DFT results

crystal, symmetry, system, observed, theory, result
orthorhombic Cs2SiAs2, Ibam, -, "a = 7.571, b = 14.425, c = 6.42 Å (on the paper's own axes)", GGA-PBEsol, lattice constant a 7.542 Å; lattice constant b 14.41 Å; lattice constant c 6.415 Å
SiS2-type beryllium bromide, -, -, "a = 5.569, b = 10.405, c = 5.543 Å (diffraction, on the paper's own axes)", r2SCAN+D3(BJ), lattice constant a 5.512 Å; lattice constant b 10.40 Å; lattice constant c 5.527 Å
triclinic Li2CuW2O8, P-1, "O-site N (next to 1 Li and 1 W), 12.5% N", -, GGA-PBE, lattice constant a 5.179 Å; lattice constant b 5.387 Å; lattice constant c 5.897 Å; mean distance from the doped site to its 2 nearest neighbours 1.937 Å; change in volume per atom -0.380 %
cubic Mg3ZnO4, Pm-3m, "Mg-site In, 1 in 12", -, r²SCAN, lattice constant a 4.284 Å; mean distance from the doped site to its 6 nearest neighbours 2.221 Å; change in volume per atom 4.430 %
Cd5Se2Te3, Cm, -, -, GGA-PBE, lattice constant a 7.882 Å; lattice constant b 4.551 Å; lattice constant c 18.73 Å
simple cubic Ge, Pm-3m, "Si substituting for Ge, 1 in 32", -, r²SCAN, lattice constant a 2.674 Å; mean distance from the doped site to its 6 nearest neighbours 2.592 Å; change in volume per atom -0.489 %
hexagonal ZrTi2C, P63/mmc, -, -, GGA-PBEsol, lattice constant a 3.031 Å; lattice constant c 15.21 Å; density 5.459 g/cm³; mean distance to the nearest neighbour 2.332 Å; shortest distance between two atoms 2.099 Å
LiLaTi2O6, P4/mmm, -, -, GGA-PBEsol, lattice constant a 3.834 Å; lattice constant c 7.784 Å; density 4.899 g/cm³; mean distance to the nearest neighbour 2.069 Å; mean distance from Li to its 12 nearest neighbours 2.787 Å
trigonal YScAlN3, P3m1, "Al-site Pb, 1 in 4", -, GGA-PBEsol, lattice constant a 3.218 Å; lattice constant c 7.834 Å; mean distance from the doped site to its 6 nearest neighbours 2.285 Å; change in volume per atom 4.104 %
hexagonal TaMoS4, P-6m2, "S-site Te (next to 3 Ta), 1 in 16", -, rev-vdW-DF2, lattice constant a 3.256 Å; lattice constant c 12.61 Å; mean distance from the doped site to its 3 nearest neighbours 2.795 Å; change in volume per atom 3.477 %
rhombohedral Ga4AsSb3, R3m, "Ga-site Si (site 3 of 4), 6.25% Si", -, GGA-PBE, lattice constant a 4.329 Å; lattice constant c 42.23 Å; mean distance from the doped site to its 4 nearest neighbours 2.655 Å; change in volume per atom 0.412 %
tetragonal SrCaAu4O8, I-4, -, -, GGA-PBEsol, lattice constant a 6.079 Å; lattice constant c 10.10 Å
hexagonal YCo4B, P6/mmm, "Y-site Hf (20-fold site), 1 in 6", -, GGA-PBEsol, lattice constant a 4.885 Å; lattice constant c 6.774 Å; mean distance from the doped site to its 20 nearest neighbours 3.006 Å; change in volume per atom -1.283 %
zeta′-Au5Sn, -, -, "a = 5.092, c = 14.333 Å (diffraction)", GGA-PBE, lattice constant a 5.177 Å; lattice constant c 14.66 Å
orthorhombic Si3GeO8, Cmmm, "Si-site Ga (site 2 of 2), 1 in 6", -, r²SCAN, lattice constant a 6.028 Å; lattice constant b 6.120 Å; lattice constant c 5.512 Å; mean distance from the doped site to its 6 nearest neighbours 1.921 Å; change in volume per atom 3.725 %
WMoTe4, -, sheet, -, GGA-PBEsol, lattice constant a 3.494 Å; lattice constant b 6.052 Å; height between the outermost atoms 3.613 Å